{"formula": "Cs2Hg3S4", "sg": "Ibam", "observed": "a = 6.278, b = 11.601, c = 14.431 Å (293 K, diffraction, on the paper's own axes)", "xc": "PBE+D3", "a [Å]": 6.325, "length of lattice vector b [Å]": 11.643, "c [Å]": 14.374}
{"formula": "chalcopyrite silver thiogallate", "sg": "I-42d", "case": "at the r2SCAN+rVV10 geometry", "observed": "electronic permittivity 5.7 (optical reflectivity)", "xc": "DFT-r2SCAN", "high-frequency dielectric constant": 6.27}